First-principles data

At the r2SCAN+rVV10 with HSE06 band edges level, I4/mmm BaO2 (001) covered by Fm-3m LiBr (100), lattice match 2 shows a valence band offset Ev(LiBr) − Ev(BaO2) of -0.941 eV and a conduction band offset Ec(LiBr) − Ec(BaO2) of 1.33 eV.
According to r2SCAN+rVV10 with HSE06 band edges, I4/m CsAgO (110) covered by Fm-3m KH (110) has a valence band offset Ev(KH) − Ev(CsAgO) of -0.233 eV and a conduction band offset Ec(KH) − Ec(CsAgO) of 1.54 eV.
At the r2SCAN+rVV10 level, Fm-3m Cu (100) on a P4/mmm TiAl (110) substrate shows an ideal work of separation of 3.16 J/m², a smallest cross-interface atomic separation of 2.41 Å and a Φ(Cu) − Φ(TiAl) of 0.396 eV.
According to r2SCAN+rVV10, P-3m1 TiTe2 (0001) on a P-3m1 MgO2H2 (0001) substrate has a smallest cross-interface atomic separation of 2.79 Å and an interface dipole of 0.282 eV.
Experimentally, SiO2 (Fd-3m) has a volume of 15.04 Å³/atom (diffraction). At the r²SCAN level, SiO2 [Fd-3m] shows an average volume per atom of 17 A^3/atom.
According to r2SCAN+rVV10 with HSE06 band edges, C2/c Ta2O5 (110) covered by Pnma MoO3 (100) has a valence band offset Ev(MoO3) − Ev(Ta2O5) of -2.15 eV and a conduction band offset Ec(MoO3) − Ec(Ta2O5) of -3.63 eV.
At the r2SCAN+rVV10 with HSE06 band edges level, P21/m V2O5(001) on R-3 ScCl3(0001) shows a valence band offset Ev(V2O5) − Ev(ScCl3) of -0.876 eV and a conduction band offset Ec(V2O5) − Ec(ScCl3) of -3.19 eV.
At the r2SCAN+rVV10 level, Fm-3m SrF2(111) on Fm-3m ThO2(111) shows an ideal work of separation of 1.40 J/m², a smallest cross-interface atomic separation of 2.51 Å and an interface dipole of -0.298 eV.
At the r2SCAN+rVV10 level, P4/mmm K2PtCl4 (111) on a P4/mmm K2PdCl4 (111) substrate shows an ideal work of separation of 0.458 J/m², a smallest cross-interface atomic separation of 3.18 Å and an interface dipole of -0.142 eV.
At the r2SCAN+rVV10 with HSE06 band edges level, P-62m TaN(10-11) on Pbam PbZrO3(011) (remark: this method failed a lab check: a barrier's change between two metals on one substrate) shows an electron injection barrier of 0.646 eV and a hole injection barrier of 2.89 eV.
According to r2SCAN+rVV10 with HSE06 band edges, I-42m Zr3GeO8 (001) covered by Fm-3m YN (100) has a valence band offset Ev(YN) − Ev(Zr3GeO8) of 2.43 eV and a conduction band offset Ec(YN) − Ec(Zr3GeO8) of -2.22 eV.
According to r2SCAN+rVV10 with HSE06 band edges, P63/mmc AuSn (10-11) on F-43m GaN (110), lattice match 2 (remark: this method failed a lab check: a barrier's change between two metals on one substrate) has an electron injection barrier of 0.813 eV and a hole injection barrier of 2.19 eV.
According to r2SCAN+rVV10 with HSE06 band edges, Cm ScAl3N4(010) [wurtzite (11-20)] on F-43m CdS(110) has a valence band offset Ev(ScAl3N4) − Ev(CdS) of -0.417 eV and a conduction band offset Ec(ScAl3N4) − Ec(CdS) of 2.51 eV.
At the r²SCAN level, Al on Si(111) shows an interfacial energy of 0.899 J/m².
At the r²SCAN level, WC-type TaC (remark: the magnetic order is undecided) shows a site magnetic moment (max.) of 0.23 Bohr magnetons, a net magnetization of 0.00 T, a magnitude of the spin polarisation P at the Fermi energy of 0.00 % and an energy of the lowest non-ferromagnetic order relative to the ferromagnetic state of -1.6 meV per magnetic atom.
In experiments on LaOBr (P4/nmm), the density is 6.11 g/cm³ (PbFCl type, X-ray density from lattice constants, X-ray diffraction). At the r2SCAN+rVV10 level, LaOBr [P4/nmm] shows a crystal density of 6.13 g/cc, an E_compound − E_competing phases of -183 meV atom⁻¹ and a cohesive energy (E_coh) of 6.19 eV/atom.
At the r2SCAN+rVV10 level, P63/mmc TaS2(0001) on P6/mmm ZrB2(0001), fit 4 shows an ideal work of separation of 3.32 J/m², a smallest cross-interface atomic separation of 2.47 Å and a Φ(TaS2) − Φ(ZrB2) of 1.39 eV.
According to r²SCAN, Pa2HfSiN2 [I41/amd] has a misfit strain for the best symmetry-preserving match to diamond(001) of 0.3 %, a minimum coincidence cell area on a diamond(001) substrate for lattice mismatch up to 2% of 13 Å², an in-plane strain for the best simple symmetry-conserving match to (001)-oriented diamond of 0.3 % and an in-plane strain ε at the optimal simple epitaxial match with diamond(001) of 0.3 %.
According to r2SCAN+rVV10 with HSE06 band edges, F-43m GaP (111)A covered by Fm-3m CdF2 (111), lattice match 3 has a valence band offset Ev(CdF2) − Ev(GaP) of -4.11 eV and a conduction band offset Ec(CdF2) − Ec(GaP) of -1.10 eV.
At the r2SCAN+rVV10 level, P63/mmc Er (0001) on a P63/mmc Lu (0001) substrate shows an ideal work of separation of 2.81 J/m², a smallest cross-interface atomic separation of 3.42 Å and a Φ(Er) − Φ(Lu) of -0.111 eV.
According to r2SCAN+rVV10, Fm-3m RbCl(100) on Imm2 SrSi6N8(100) has an ideal work of separation of 0.986 J/m², a smallest cross-interface atomic separation of 2.27 Å and an interface dipole of -2.61 eV.
At the r2SCAN+rVV10 level, F-43m ZnS(110) on P21/m ZrSe3(001), fit 2 shows an ideal work of separation of 0.226 J/m², a smallest cross-interface atomic separation of 3.38 Å and an interface dipole of 0.118 eV.
At the r2SCAN+rVV10 with HSE06 band edges level, the monolayer WSSe (S side down)/IrO2 (110) interface (remark: this method failed a lab check: a barrier's change between two contacts, against spectra) shows an electron injection barrier of 1.26 eV and a hole injection barrier of 0.673 eV.
According to r2SCAN+rVV10, C2/c BiVO4 (010) on a Pbcm TlF (100) substrate has an ideal work of separation of 0.375 J/m², a smallest cross-interface atomic separation of 3.14 Å and an interface dipole of 0.615 eV.
At the r2SCAN+rVV10 level, F-43m BeTe(110) on Pm-3m Mg3NF3(100) shows an ideal work of separation of 0.504 J/m², a smallest cross-interface atomic separation of 1.59 Å and an interface dipole of 1.56 eV.
According to r2SCAN+rVV10, Fm-3m Au (100) on a R-3m NaInSe2 (10-14) substrate (remark: this method failed a lab check: work of separation) has an ideal work of separation of 0.895 J/m².
At the r2SCAN+rVV10 with HSE06 band edges level, Fm-3m Rb2S(111) on Pcca BiGaO3(010) shows a valence band offset Ev(Rb2S) − Ev(BiGaO3) of 0.497 eV and a conduction band offset Ec(Rb2S) − Ec(BiGaO3) of 0.516 eV.
According to r2SCAN+rVV10 with HSE06 band edges, Fm-3m RbH (100) covered by Fm-3m BaF2 (110) has a valence band offset Ev(BaF2) − Ev(RbH) of -4.43 eV and a conduction band offset Ec(BaF2) − Ec(RbH) of 0.500 eV.
According to r2SCAN+rVV10 with HSE06 band edges, R-3 La4Ti3O12 (10-14) covered by Pm-3m KMgF3 (100) has a valence band offset Ev(KMgF3) − Ev(La4Ti3O12) of -2.74 eV and a conduction band offset Ec(KMgF3) − Ec(La4Ti3O12) of 2.56 eV.
At the r2SCAN+rVV10 level, Pnma Sr2Si(100) on I-42d SiO2(001) shows a smallest cross-interface atomic separation of 2.25 Å.
According to r2SCAN+rVV10, La2H4Br [R-3m] (remark: the crystal is unstable) has an energy liberated by reaction with solid Al of 0.98 eV per Al atom.
According to HSE06 + spin-orbit coupling, Ge/Al0.625Ga0.375As0.875Sb0.125 on GaAs(110) has a valence band offset Ev(Ge) − Ev(Al0.625Ga0.375As0.875Sb0.125) of 0.714 eV, a calculated bandgap of Ge of 0.711 eV and a calculated bandgap of Al0.625Ga0.375As0.875Sb0.125 of 1.55 eV.